Computed values

YRu3Si2 [Imma] / r2SCAN / volume: 15.8 Å³ per atom
WSe2 [P-6m2] / r2SCAN with spin-orbit coupling / band gap with spin-orbit coupling in r2SCAN: 1.19 eV [measured: WSe2 (P-6m2): optical gap = 1.74 eV (film, 1 layer, 0 K, photoluminescence of the neutral exciton)]
HgF2 [Pmm2] / r2SCAN / formation energy: -1.54 eV per atom [measured: HgF2 (Fm-3m): formation enthalpy = -1.4 eV/atom (298 K)]
NbB2 [R-3m] / r2SCAN / net magnetic moment: 0.00 μB per atom